Within DFT-PBEsol, Hf2MoVN2 (space group Pm) (remark: without LO-TO splitting) is found to have a maximum zone-center phonon frequency (no LO-TO splitting) of 594 1/cm.
Within DFT (LDA), Pb2TlKCl6 (space group #146) (remark: doubtful: it relaxed to a cell whose proportions differ from the given one's by over 8%; without LO-TO splitting) is found to have a maximum zone-center phonon frequency (no LO-TO splitting) of 248 1/cm.
Within optPBE-vdW, Au2AgPt3Ca3Sr3 (space group #5) is found to have a theoretical band gap of 0.00 eV.
Within PET-OMat-S (machine-learned potential), Rh4TiCd3 (space group #123) is found to have a bulk elastic modulus of 148 GPa.
Al3InP2As2 (space group #115) (uniaxial [110] strain of -1%) was studied in DFT-r2SCAN, where its softest optical mode frequency at q = 0 (negative if unstable) equals 63.72 1/cm, its isotropic average of the lattice thermal conductivity tensor at 300 K equals 21.53 W/mK, its basal-plane (⊥ c) lattice thermal conductivity at T = 300 K equals 25.81 W/mK, its c-axis phonon thermal conductivity κ_ph at T = 300 K equals 12.96 W/mK and its isotropic average of the lattice thermal conductivity tensor at 300 K in the absence of isotopic disorder equals 21.55 W/mK.
In experiments on SiO2 (P3121), the volume is 12.58 Å³/atom (diffraction). SiO2 (space group #72) was studied in Tersoff (force field), where its V/N equals 14.4 Å^3/atom.
Within DFT-PBEsol, ordered Sn0.125Ge0.875 (space group #25) is found to have an electronic DOS in a window of about ±0.2 eV centered on the Fermi energy of 0.042 states/eV per atom.
HgLiCsSe2 (space group #119) was studied in PET-MAD-S 1.6 (machine-learned potential), where its shear modulus (VRH average) equals 13.37 GPa, its E_Hill equals 33.39 GPa, its single-crystal elastic constant C11 equals 48.80 GPa, its single-crystal elastic constant C12 equals 6.99 GPa, its single-crystal elastic constant C13 equals 12.90 GPa and its single-crystal elastic constant C33 equals 36.39 GPa.
Within DFT-HSE06, Cu2Zr2Si2AsP (space group #99) is found to have an electronic DOS in a window of about ±0.2 eV centered on the Fermi energy of 0.107 states/eV per atom, a shear modulus (VRH average) of 94.49 GPa, an E_Hill of 231.1 GPa, a single-crystal elastic constant C11 of 274.6 GPa, a single-crystal elastic constant C12 of 85.27 GPa and a single-crystal elastic constant C13 of 83.53 GPa.
Within PET-OMat-S (machine-learned potential), SnSi2Ge3 (space group #119) is found to have a single-crystal elastic constant C44 of 48.48 GPa, a Poisson's ratio ν_H in the Hill approximation of 0.232, a hardness (Vickers, empirical estimate) of 5.887 GPa, a v_L (polycrystal) of 5.006 km s⁻¹, a speed of sound (shear waves, polycrystal) of 2.957 km s⁻¹ and a Debye temperature Θ_D from the average sound velocity of 336.4 K.
When unstrained ZnSe (F-43m) is measured, the static permittivity is 9.1 (unclamped). ZnSe (uniaxial [110] strain of +1.5%) was studied in LDA+U, where its static dielectric constant equals 9.5.
Within DFT-PBEsol, Mo2Nb3TaC3 (space group #156) is found to have a single-crystal elastic constant C33 of 469.6 GPa, a single-crystal elastic constant C44 of 109.9 GPa, a Poisson's ratio ν_H in the Hill approximation of 0.276, a v_L (polycrystal) of 6.744 km s⁻¹, a speed of sound (shear waves, polycrystal) of 3.754 km s⁻¹ and a Debye temperature Θ_D from the average sound velocity of 526.1 K.
ScZrO (space group P4/nmm) was studied in DFT-r2SCAN, where its ρ_0λ along c equals 11.63 10⁻¹⁶ Ω m².
inverse perovskite SnCa3O (biaxially strained by +2.25% in the (110) plane) was studied in DFT (LDA), where its strain energy equals 9.150 meV/atom and its average in-plane stress (σ_xx + σ_yy)/2 (tensile > 0) equals 3.242 GPa.
Al2IrRu3Ti2 (space group #123) was studied in PET-OMAD-S (machine-learned potential), where its single-crystal elastic constant C44 equals 96.84 GPa, its Poisson's ratio ν_H in the Hill approximation equals 0.273, its v_L (polycrystal) equals 6.071 km s⁻¹, its speed of sound (shear waves, polycrystal) equals 3.391 km s⁻¹ and its Debye temperature Θ_D from the average sound velocity equals 470.3 K.
Within DFT-PBEsol, Sn2Cu5Au (space group #139) is found to have a theoretical band gap of 0.00 eV.